Calculated properties

Compound	Symmetry	Case	Theory	Computed E_g [eV]	experiment
Co3CuAl4	P4/mmm	+2.4% uniaxial strain along [100], other dimensions held	r2SCAN	0.00	-
hexagonal ZnHgSSe	P63mc	-	PBE0	1.87	-
Mn2NiZnC	P4/mmm	spins parallel	WC	0.00	-
tetragonal Al5CoGd	P4/mmm	-	r2SCAN	0.00	-
monoclinic SnTi2Sr2O8	C2/m	keeping the Ca2Ti2SnO8 lattice	LC-ωPBE	10.27	-
monoclinic In2HgCu2S5	Cm	-	HSE06	0.79	-
trigonal Al3Pt2	P-3m1	uniaxial strain ε = +2% along [11-20]	HSE12s	0.00	-
orthorhombic AlGaPAs	Pmm2	(001) in-plane biaxial strain of -1%	HSE06	1.80	-
orthorhombic Mo3Nb2Ti	Cmmm	(010) in-plane biaxial strain of -0.75%	PBEsol+DMFT	0.00	-
monoclinic TiHfCSi	Pm	(100) in-plane biaxial strain of +1%	PBEsol	0.00	-
triclinic Sb3As5O14	P-1	-	GW (G₀W₀@PBEsol)	3.67	-
tetragonal GaNi7	I4/mmm	keeping the Fe7Ga lattice	PBEsol+DMFT	0.00	-
rhombohedral Ga2ZnCuMg4	R-3m	-	PBEsol	0.00	-
Pt3Al4	R-3m	on the lattice of Rh3Al4	HSE06	0.00	-
tetragonal ZnCr	P4/nmm	parallel spin configuration	LDA	0.00	-
tetragonal Cu2Ni5Cr	I4/mmm	-	AM05	0.00	-
Rh2CoPb	I4/mmm	+1.5% shear strain between [001] and [100]	PBEsol	0.00	-
orthorhombic Al3Nb2	Cmcm	-	PBEsol	0.00	-
cubic Ga6Sr4O12S	I-43m	keeping the Sr4Al6O12S lattice	DD-RSH-CAM	5.71	-
wolframite-type magnesium tungstate	P2/c	(001)-plane biaxial strain: +1%, cell clamped out of plane	PBEsol	3.29	unstrained MgWO4 (wolframite, P2/c): band gap = 4.06 eV (direct, optical absorption)
monoclinic Hf2N2O	C2/m	(001) in-plane biaxial strain of -1%	PBEsol	1.89	-
tetragonal InTi3	P4/mmm	-	r2SCAN+SOC	0.00	-
orthorhombic NiIrFeV	Pmmm	(001) in-plane biaxial strain of +0.5%	PBEsol+DMFT	0.00	-
triclinic Ga7N3Sb2As2	P1	-	TASK	0.74	-
triclinic C3H3N7S3	P-1	under 3 GPa pressure	HISS	1.61	-
tetragonal Ba3GeS4	P4/mmm	keeping the Ba3SnS4 lattice	HSE06	1.96	-
triclinic AlBrF	P-1	-	B3LYP	4.55	-
orthorhombic RuIr3O8	Immm	uniaxial strain ε = +3% along [100]	r2SCAN-L	0.00	-
rhombohedral Si3Ge5	R3m	(0001) in-plane biaxial strain of -1.5%	HSE06	0.93	-
monoclinic C4H8N2O3	P21	under 2 GPa pressure	HSE06+D3	6.00	C4H8N2O3 (P21) at ambient pressure: optical gap = 4.95 eV (powder, 300 K, optical absorption onset)
cubic InCuAuHf	F-43m	-	HSE06	0.00	-
In2Se	P-3m1	-	r2SCAN+rVV10	0.00	-